In experiments on GeS (orthorhombic layered, Pnma), the ionisation energy is 5.74 eV (XPS). Within hybrid DFT (HSE06), a two-dimensional (2D) nanosheet of orthorhombic germanium monosulfide [No. 62] (2L) is found to have a VBM depth below vacuum of 5.46 eV.

As measured, the (110) surface of GaP (F-43m) has an ionisation energy of 6.01 eV ((110) face). Within PBE+D3(BJ), the (110) surface plane of cubic gallium(III) phosphide (15.6 Å thick layer) is found to have a VBM depth below vacuum of 5.33 eV.

Within hybrid DFT (HSE06), a sheet of CrSiTe3 [R-3] (3 layers) is found to have a VBM depth below vacuum of 5.46 eV.

Measurements on MoS2 (2H monolayer, P63/mmc) find an ionisation energy of 6.02 eV (monolayer, UPS). A two-dimensional (2D) nanosheet of rhombohedral molybdenum disulphide (4L) was studied in DFT (LDA) (remark: doubtful), where its VBM depth below vacuum equals 5.40 eV.

The (010) surface plane of ordered Al0.5Ga0.5As [No. 8] (7.9 Å thick layer) was studied in HSE06@PBE, where its VBM depth below vacuum equals 5.72 eV.

Within TPSS, the (010) surface plane of HfGeN2O [No. 9] (12.5 Å thick layer) is found to have a VBM depth below vacuum of 4.52 eV.

A two-dimensional (2D) nanosheet of In4Ga2Se5S was studied in HSE06@PBE (remark: doubtful), where its VBM depth below vacuum equals 6.34 eV.

The (11-20) surface plane of ordered In0.5Ga0.5N [No. 160] (10.2 Å thick layer) was studied in PW91, where its VBM depth below vacuum equals 5.20 eV.

The (001) surface of rock-salt CaSe [Fm-3m] (11.8 Å film) was studied in DFT (r2SCAN), where its VBM depth below vacuum equals 5.02 eV.

A two-dimensional (2D) nanosheet of SnSb2Te4 [No. 166] (2L) was studied in DFT (r2SCAN), where its VBM depth below vacuum equals 4.69 eV.

A (001) film of HfO2 (about 8 Å thick) was studied in RPBE, where its VBM depth below vacuum equals 5.04 eV.

Within DFT (PBEsol), the (0001) surface plane of ordered Si0.5Sn0.5 [No. 187] (14.1 Å film with H-terminated surfaces) is found to have a VBM depth below vacuum of 4.40 eV.

A two-dimensional (2D) nanosheet of Bi2InSbTe6 was studied in HSE03 (remark: doubtful), where its VBM depth below vacuum equals 5.55 eV.

Within DFT (LDA), a (11-20) surface slab of cadmium sulphide (ca. 8 Å thick, outermost sulfur exchanged for selenium) is found to have a VBM depth below vacuum of 6.21 eV.

The (010) surface plane of ordered NbAs0.5P0.5 [No. 44] (3.4 Å thick layer) was studied in DFT (PBE), where its VBM depth below vacuum equals 4.90 eV.

Within rev-vdW-DF2, a two-dimensional (2D) nanosheet of aluminum monoselenide [No. 12] (1L) is found to have a VBM depth below vacuum of 5.35 eV.